Calculated properties

Pb$_{4}$SSe$_{2}$Te (No. 22), -1.5% (110) biaxial strain; PBEsol (remark: doubtful: it relaxed to a cell whose proportions differ from the given one's by over 8%); volume: 28.6 Å³/atom
InAuAs$_{2}$ (No. 12), +0.8% (001) biaxial strain; PET-OMat-S (machine-learned potential); volume: 23.4 Å³/atom
Li2SrGeSe4 (I-42m), at 1 GPa; PBEsol; volume: 23.0 Å³/atom
kyanite (Al2SiO5) (P-1), -2.4% biaxial strain in the (100) plane; rigid-ion Morse (force field); volume: 8.8 Å³/atom; vs expt.: unstrained Al2SiO5 (P-1): volume = 9.17 Å³/atom (298 K, diffraction)
Pt$_{4}$Ni$_{5}$ (No. 139); MACE-MPA-0 (machine-learned potential); volume: 13.2 Å³/atom
Ag3AuCd2O8 (P-1); PBEsol; volume: 12.3 Å³/atom
21H-SiC, +1.5% (0001) biaxial strain; PET-OMAD-S (machine-learned potential); volume: 10.6 Å³/atom; vs expt.: unstrained SiC (24-layer polytype, R3m): volume = 10.37 Å³/atom (diffraction)
Rb$_{2}$CaF$_{2}$I$_{2}$ (No. 139); r2SCAN; volume: 29.5 Å³/atom
Sc$_{3}$Rh$_{2}$Pt (No. 123); MS-PBEl; volume: 17.1 Å³/atom
MgTiAg$_{4}$ (No. 65); EAM (force field); volume: 18.3 Å³/atom
Zr3NbFe2 (P4/mmm); HISS; volume: 17.5 Å³/atom
FeIr$_{2}$Zn (No. 166), parallel spin configuration; LDA; volume: 12.9 Å³/atom
Lu$_{5}$BiSe$_{4}$ (No. 71); PBEsol; volume: 22.9 Å³/atom
Co$_{3}$PO$_{8}$ (No. 166), pressurized to 20 GPa; r2SCAN; volume: 8.7 Å³/atom
ZrNi$_{2}$ (No. 227); mBEEF; volume: 13.6 Å³/atom; vs expt.: volume = 13.84 Å³/atom (diffraction)
K2NiF4-type Ca2SiO4 (I4/mmm), at 16 GPa; PBEsol; volume: 9.7 Å³/atom; vs expt.: Ca2SiO4 (P21/c) at ambient pressure: volume = 12.38 Å³/atom (diffraction)
BaCu2Sn2 (P4/nmm); PET-OMat-S (machine-learned potential); volume: 24.0 Å³/atom
COS (No. 160), pressurized to 1 GPa; PET-OMat-S+D3(BJ) (machine-learned potential); volume: 19.1 Å³/atom
HfSn$_{3}$O$_{8}$ (No. 65); PBEsol; volume: 12.3 Å³/atom
C$_{5}$H$_{5}$N$_{3}$O (No. 2); vdW-DF3-opt1; volume: 9.0 Å³/atom; vs expt.: volume = 9.62 Å³/atom (122 K, diffraction)
TaNiGe (P4/nmm); r2SCAN; volume: 14.1 Å³/atom
CuAg$_{6}$Sb$_{2}$ (No. 189); r2SCAN; volume: 19.7 Å³/atom
Sc$_{2}$Nb$_{2}$Fe$_{2}$SiGe$_{3}$ (No. 8), -1.5% (100) biaxial strain; PET-MAD-S 1.6 (machine-learned potential); volume: 15.5 Å³/atom
SnSb2O6 (C2/c); r2SCAN; volume: 12.8 Å³/atom